{"formula": "Hf3AlC2 MAX phase", "sg": "P63/mmc", "xc": "DFT-PBEsol", "C33 [GPa]": 293.5, "C44 [GPa]": 121.0, "Poisson's ratio (Hill)": 0.192, "polycrystalline longitudinal sound velocity [km s⁻¹]": 5.545, "polycrystalline transverse sound velocity [km s⁻¹]": 3.424, "θ_D from elastic constants [K]": 456.2}
{"formula": "GeSiCSn", "sg": "P3m1, no. 156", "case": "+2.4% biaxial strain in the (0001) plane, other dimensions held", "xc": "PET-MAD-S 1.6 (machine-learned potential)", "strain energy [meV atom⁻¹]": 14.93, "average in-plane stress (σ_xx + σ_yy)/2 (tensile > 0) [GPa]": 5.123}
{"formula": "CoAl", "sg": "R-3m, no. 166", "case": "on the lattice of AgAl", "xc": "DFT-PBE", "net magnetic moment μ [μ_B/atom]": 0.79}
{"formula": "YNiBi", "sg": "F-43m", "case": "on the lattice of YPtBi", "xc": "PET-OMat-S (machine-learned potential)", "polycrystalline longitudinal sound velocity [km s⁻¹]": 3.422, "polycrystalline transverse sound velocity [km s⁻¹]": 2.128, "θ_D from elastic constants [K]": 237.0}
{"formula": "Ge2N2O", "sg": "Imm2", "case": "-1.5% uniaxial strain along [010]", "xc": "DFT-PBE", "electron effective mass [m_0]": 0.33}
{"formula": "Ga6Al2TeSe7", "sg": "P3m1, no. 156", "xc": "PBE+D3(BJ)", "hole effective mass (harmonic mean over directions) [m_0]": 0.275}
{"formula": "PtNiCu6", "sg": "P4/mmm, no. 123", "case": "+4.5% biaxial strain in the (001) plane", "xc": "BLYP", "mean density of states in a window of roughly ±0.2 eV centred on E_F [states/eV per atom]": 0.457}
{"formula": "rock salt CdTe", "sg": "Fm-3m, no. 225", "case": "-1.5% biaxial strain in the (001) plane", "xc": "MACE-MPA-0 (machine-learned potential)", "strain energy [meV atom⁻¹]": 3.533, "average in-plane stress (σ_xx + σ_yy)/2 (tensile > 0) [GPa]": -1.355}
{"formula": "Cd2SnMgO4", "sg": "P4mm, no. 99", "xc": "r²SCAN+D3(BJ)", "hole effective mass (harmonic mean over directions) [m_0]": 1.327}
{"formula": "L12 Ag3In", "case": "at 5 GPa", "xc": "SCAN", "⟨v_F⟩ [10⁵ m/s]": 13.32}
{"formula": "LaCrGe3", "sg": "P63/mmc", "case": "+3% biaxial strain in the (11-20) plane", "observed": "unstrained LaCrGe3 (P63/mmc): volume = 19.20 Å³/atom (295 K, diffraction)", "xc": "PET-OMat-S (machine-learned potential)", "V/N [Å^3/atom]": 20.2}
{"formula": "WO3", "sg": "P4/nmm, no. 129", "observed": "volume = 13.83 Å³/atom (diffraction)", "xc": "DFT-PBEsol", "V/N [Å^3/atom]": 13.9}
{"formula": "NaSbSeTe", "sg": "R3m, no. 160", "xc": "GW (G0W0@PBE)", "calculated VBM–CBM gap [eV]": 1.33}
{"formula": "Ge2InSbS5", "sg": "R3m, no. 160", "xc": "revTPSS", "remark": "doubtful: it includes the strain energy of another functional's geometry", "formation energy [eV per atom]": -0.30}
{"formula": "HfZrO4", "sg": "Pc, no. 7", "case": "-1% biaxial strain in the (001) plane", "xc": "DFT-PBEsol", "maximum distance from O to its first-shell neighbors [Å]": 2.227, "strain along the (001) plane normal [%]": 0.722}
{"formula": "AsAlN2", "sg": "P3m1, no. 156", "xc": "DFT (r2SCAN)", "formation energy [eV per atom]": -0.31}
{"formula": "CaMgZr2P4", "sg": "P4/mmm, no. 123", "xc": "DFT-PBE", "bulk modulus K [GPa]": 95}
{"formula": "B6N5As", "sg": "P-62m, no. 189", "xc": "HSE06@PBE", "calculated smallest valence-to-conduction band gap at the same k-point [eV]": 1.511}
{"formula": "SrPbZrTiO6", "sg": "Pmm2", "xc": "DFT-PBEsol", "lowest q = 0 optical phonon frequency ν_opt (minus sign if imaginary) [1/cm]": 26.97}
{"formula": "W3MoO12", "sg": "P4, no. 75", "case": "-1.2% biaxial strain in the (100) plane", "xc": "AM05", "remark": "doubtful", "hole effective mass (harmonic mean over directions) [m_0]": 1.723}
{"formula": "CdHgBiCl", "sg": "P3m1, no. 156", "case": "at 0.5 GPa", "xc": "DFT-PBE", "a-axis lattice constant [Å]": 4.928, "c lattice constant [Å]": 7.004, "ρ_calc [g/cm^3]": 6.285, "average nearest-neighbor distance [Å]": 2.766, "mean distance between the bismuth site and the 4 closest atoms [Å]": 2.850}
{"formula": "NaInF4", "sg": "R-3m, no. 166", "xc": "DFT (LDA)", "V/N [Å^3/atom]": 12.0}
{"formula": "In2GaP2As", "sg": "P3m1, no. 156", "xc": "hybrid DFT (HSE06)", "calculated VBM–CBM gap [eV]": 0.82}
{"formula": "Mg4InSb", "sg": "R-3m, no. 166", "xc": "DFT-PBEsol", "V/N [Å^3/atom]": 25.9}
{"formula": "Y2NiAlO6", "sg": "R-3", "case": "-1% biaxial strain in the (0001) plane", "xc": "SevenNet-0 (machine-learned potential)", "V/N [Å^3/atom]": 10.7}
{"formula": "LaScSi2O7", "sg": "C2", "xc": "DFT-PBE", "formation energy [eV per atom]": -3.19}
{"formula": "BaCa2Sb2", "sg": "Cmc21", "xc": "DFT-PBEsol", "formation energy [eV per atom]": -1.04}
{"formula": "CdZnSc4O8", "sg": "F-43m, no. 216", "xc": "SevenNet-l3i5 (machine-learned potential)", "polycrystalline longitudinal sound velocity [km s⁻¹]": 6.923, "polycrystalline transverse sound velocity [km s⁻¹]": 3.558, "θ_D from elastic constants [K]": 506.6}
{"formula": "In3Ga2AlN6", "sg": "Cm, no. 8", "case": "at 4 GPa", "xc": "HSE06@PBE", "calculated VBM–CBM gap [eV]": 1.67}
{"formula": "YMn4Pd3O12", "sg": "Im-3, no. 204", "xc": "PBE+U", "V/N [Å^3/atom]": 10.7}
{"formula": "SnGeSi2O8", "sg": "Immm, no. 71", "case": "+1% uniaxial strain along [100]", "xc": "CHGNet 0.3.0 (machine-learned potential)", "V/N [Å^3/atom]": 9.5}
{"formula": "FeCo4", "sg": "I4/mmm", "case": "+2% uniaxial strain along [100]", "xc": "LAK", "mean density of states in a window of roughly ±0.2 eV centred on E_F [states/eV per atom]": 0.620, "near-E_F spin polarization [%]": -62.58, "maximum local spin moment [Bohr magnetons]": 2.848}